We ran PBEsol on CoMoNbRu in F-43m, no. 216 (uniaxially strained by -2.4% along [111]) and found that its lattice constant a is 6.064 Å, its density is 10.40 g/cm³, its mean distance to the nearest neighbour is 2.523 Å, its shortest distance from Mo to its first shell of neighbours is 2.492 Å, its longest distance from Mo to its first shell of neighbours is 2.671 Å and its mean transverse strain is 0.829 %.
When rock-salt cadmium sulfide in Fm-3m, no. 225 (pressure: 5 GPa) is calculated with HSE06, the lattice constant a is 5.361 Å, the density is 6.229 g/cm³, the mean distance to the nearest neighbour is 2.680 Å, the shortest distance from Cd to its first shell of neighbours is 2.680 Å, the longest distance from Cd to its first shell of neighbours is 2.680 Å and the change in volume is -5.299 %. Experiment gives CdS (Fm-3m) at ambient pressure a = 5.464 Å (powder). Experiment gives CdS (greenockite, hexagonal, P63mc) at ambient pressure a density of 4.82 g/cm³.
We ran r2SCAN on H6K2NiPd in P-3m1, no. 164 and found that its lattice constant a is 5.614 Å, its lattice constant c is 4.976 Å, its density is 3.048 g/cm³ and its mean distance to the nearest neighbour is 1.870 Å.
When C49-titanium disilicide is calculated with r2SCAN, the lattice constant a is 3.528 Å, the lattice constant b is 13.51 Å, the lattice constant c is 3.565 Å, the density is 4.066 g/cm³ and the mean distance to the nearest neighbour is 2.489 Å. Experimentally, it has a density of 3.85 g/cm³ (C49, X-ray). Experimentally, TiSi2 (Cmcm) has a = 3.55, b = 13.49, c = 3.55 Å (film, X-ray diffraction, on the paper's own axes).
When Ru3Ga2B2 in Cmmm is calculated with r2SCAN, the lattice constant a is 3.041 Å, the lattice constant b is 17.85 Å, the lattice constant c is 2.915 Å, the density is 9.744 g/cm³, the mean distance to the nearest neighbour is 2.253 Å and the shortest distance from Ru to its first shell of neighbours is 2.268 Å.
We ran r2SCAN on LiNbPt2 in P4/mmm, no. 123 ((001) plane strained biaxially by -1%) and found that its lattice constant a is 2.849 Å, its lattice constant c is 7.074 Å, its density is 14.17 g/cm³, its mean distance to the nearest neighbour is 2.631 Å, its shortest distance from Li to its first shell of neighbours is 2.579 Å and its longest distance from Li to its first shell of neighbours is 2.849 Å.
When Al5CuIrTi in P3m1, no. 156 ((0001) plane strained biaxially by +2%) is calculated with r2SCAN, the lattice constant a is 4.284 Å, the lattice constant c is 7.857 Å, the density is 5.832 g/cm³, the mean distance to the nearest neighbour is 2.543 Å, the shortest distance from Ir to its first shell of neighbours is 2.514 Å and the longest distance from Ir to its first shell of neighbours is 2.892 Å.
We ran PBEsol on Fe2Pd3Ni3 in Pm (-1.5% biaxial strain in the (001) plane) and found that its lattice constant a is 4.359 Å, its lattice constant b is 2.596 Å, its lattice constant c is 8.761 Å, its density is 10.42 g/cm³, its mean distance to the nearest neighbour is 2.493 Å and its shortest distance from Fe to its first shell of neighbours is 2.446 Å.
We ran r2SCAN on CoPd2PtSi5 in P3m1, no. 156 and found that its lattice constant a is 3.737 Å, its lattice constant c is 11.34 Å, its density is 7.352 g/cm³, its mean distance to the nearest neighbour is 2.347 Å, its shortest distance from Co to its first shell of neighbours is 2.151 Å and its longest distance from Co to its first shell of neighbours is 2.647 Å.
When Cu8GeSn in P422, no. 89 is calculated with r2SCAN, the lattice constant a is 4.880 Å, the lattice constant c is 5.902 Å, the density is 8.266 g/cm³, the mean distance to the nearest neighbour is 2.432 Å, the shortest distance from Cu to its first shell of neighbours is 2.388 Å and the longest distance from Cu to its first shell of neighbours is 2.763 Å.
When orthorhombic silver aluminate ((001) plane strained biaxially by -0.5%) is calculated with r2SCAN, the lattice constant a is 5.365 Å, the lattice constant b is 6.933 Å, the lattice constant c is 5.449 Å, the density is 5.467 g/cm³, the mean distance to the nearest neighbour is 1.902 Å and the shortest distance from O to its first shell of neighbours is 1.754 Å. In the lab, AgAlO2 (Pna21) shows a = 5.431, b = 6.98, c = 5.375 Å (diffraction, on the paper's own axes).
When NaSbS2 in C2/m (-1.5% biaxial strain in the (001) plane) is calculated with r2SCAN, the lattice constant a is 12.52 Å, the lattice constant b is 5.466 Å, the lattice constant c is 5.875 Å, the density is 3.809 g/cm³, the mean distance to the nearest neighbour is 2.580 Å and the shortest distance from Sb to its first shell of neighbours is 2.437 Å. In experiments on unstrained NaSbS2 (β, NaCl type, high-temperature modification, Fm-3m), the density is 3.54 g/cm³ (directly measured, not X-ray density).
When HfRuSc in Pmmm, no. 47 is calculated with r2SCAN, the lattice constant a is 4.569 Å, the lattice constant b is 4.588 Å, the lattice constant c is 10.72 Å, the density is 9.589 g/cm³ and the mean distance to the nearest neighbour is 2.828 Å.
When Sr2CuO3 in Immm (-1.5% biaxial strain in the (100) plane) is calculated with r2SCAN, the lattice constant a is 3.551 Å, the lattice constant b is 3.875 Å, the lattice constant c is 12.44 Å, the density is 5.566 g/cm³, the mean distance to the nearest neighbour is 2.109 Å and the shortest distance from Sr to its first shell of neighbours is 2.458 Å. In the lab, Sr2CuO3 (Immm) shows a = 3.503, b = 3.916, c = 12.716 Å (diffraction, on the paper's own axes).
When AsB4NP2 in P3m1, no. 156 (pressure: 10 GPa) is calculated with r2SCAN, the lattice constant a is 3.058 Å, the lattice constant c is 10.13 Å, the density is 3.931 g/cm³, the mean distance to the nearest neighbour is 1.809 Å, the shortest distance from P to its first shell of neighbours is 1.885 Å and the longest distance from P to its first shell of neighbours is 1.942 Å.
When AgSc2 in I4/mmm, no. 139 is calculated with r2SCAN, the lattice constant a is 3.319 Å, the lattice constant c is 11.97 Å, the density is 4.981 g/cm³ and the mean distance to the nearest neighbour is 2.958 Å.